Simulation summary

| formula | symmetry | case | functional | remark | result | experiment |
|---|---|---|---|---|---|---|
| HfH2Se2 | P-1 | - | DFT (LDA) | - | computed widest gap near the Fermi level 0.556 eV; computed gap between filled and empty levels 0.556 eV | - |
| manganese gallate (MnGa2O4) | I-4 | neutral vacant Mn site (Va_Mn), cell size N_atoms = 35 | HISS | doubtful | computed widest gap near the Fermi level 2.677 eV | - |
| cesium scandium chloride (Cs2ScCl5) | P4/mmm | - | rSCAN | - | computed widest gap near the Fermi level 3.926 eV; computed gap between filled and empty levels 3.926 eV | - |
| CaSnO3 | R-3 | Ti substituting for Sn, 1 in 8 | hybrid DFT (HSE06) | - | computed widest gap near the Fermi level 4.927 eV; computed gap between filled and empty levels 4.927 eV | undoped CaSnO3 (R-3): band gap 4.4 eV (powder, optical absorption) |
| delafossite LaCuO2 | R-3m | Al substitutional on Cu (Al_Cu), 1/8 substitution | B3LYP | - | computed widest gap near the Fermi level 2.650 eV; computed gap between filled and empty levels 2.650 eV | - |
| Ga8TeSe5S2 | P1 | - | r2SCAN+D3(BJ) | - | computed widest gap near the Fermi level 1.378 eV; computed gap between filled and empty levels 1.378 eV | - |
| Ga3Al4P2As5 | R3m | Se substitutional on As (Se_As) (site 1 of 5), 1/15 substitution | DFT (r2SCAN) | - | computed widest gap near the Fermi level 1.291 eV; computed gap between filled and empty levels 0.000 eV | - |
| sodium magnesium copper fluoride (NaMgCuF6) | P312 | neutral Cu interstitial (Cu_i), cell size N_atoms = 27 | DFT (r2SCAN) | - | computed widest gap near the Fermi level 3.357 eV; computed gap between filled and empty levels 0.414 eV | - |
| ZnIn2SiO6 | R-3 | Sn substitutional on Si (Sn_Si), 1/4 substitution | SCAN | - | computed widest gap near the Fermi level 1.957 eV; computed gap between filled and empty levels 1.957 eV | - |
| barium mercury tin sulfide (BaHgSnS4) | Ama2 | neutral vacant Hg site (Va_Hg), cell size N_atoms = 28 | hybrid DFT (HSE06) | - | computed widest gap near the Fermi level 1.963 eV; computed gap between filled and empty levels 0.041 eV; net spin moment of the cell 2 μB; largest spin moment on one atom 0.394 μB | undoped BaHgSnS4 (Ama2): band gap 2.77 eV (powder) |
| ordered Si0.5Ge1.5N2O | P1 | neutral vacant O site (Va_O) (next to 2 Ge), cell size N_atoms = 30 | GW (G0W0@r2SCAN) | - | computed widest gap near the Fermi level 5.042 eV; computed gap between filled and empty levels 5.042 eV | - |
| silver tetracyanoborate (AgBC4N4) | P-43m | - | r2SCAN+D3(BJ)-ATM | - | computed widest gap near the Fermi level 4.721 eV; computed gap between filled and empty levels 4.721 eV | - |
| CdGe2O5 | P-1 | - | HSE12 | - | computed widest gap near the Fermi level 4.150 eV; computed gap between filled and empty levels 4.150 eV | - |
| tetragonal Al2 Ru1 | I4/mmm | bismuth substitutional on aluminum, 1 in every 18 substituted | revPBE0 | doubtful: a hybrid seldom loses a moment, so this one has probably kept a false state from its start | computed widest gap near the Fermi level 0.588 eV; computed gap between filled and empty levels 0.000 eV; net spin moment of the cell 0.000 μB; largest spin moment on one atom 0.000 μB | undoped Al2 Ru1 (Fddd): band gap 0.3 eV (polycrystal, 95% dense, Arrhenius fit of resistivity above 500 K) |
| chalcopyrite silver gallium telluride | - | Cr substitutional on Ag (Cr_Ag), 1/8 substitution | hybrid DFT (HSE06) | - | computed widest gap near the Fermi level 0.810 eV; computed gap between filled and empty levels 0.810 eV; net spin moment of the cell 5 μB; largest spin moment on one atom 4.147 μB | undoped AgGaTe2 (chalcopyrite, I-42d): band gap 1.32 eV (300 K) |
| barium zirconium oxide (Ba2Zr3O8) | C2/m | neutral vacant O site (Va_O) (site 1 of 3), cell size N_atoms = 26 | DD-r2SCANH | - | computed widest gap near the Fermi level 3.675 eV; computed gap between filled and empty levels 2.572 eV | - |